With the Hubbard-I limit (on PBEsol, with multiplets scaled to measurement), we obtain for NaEuO2 (R-3m, no. 166) a charge-transfer energy from the filled bands to the 4f shell of 3.25 eV and a valence of the lanthanide in the Hubbard-I limit of 3.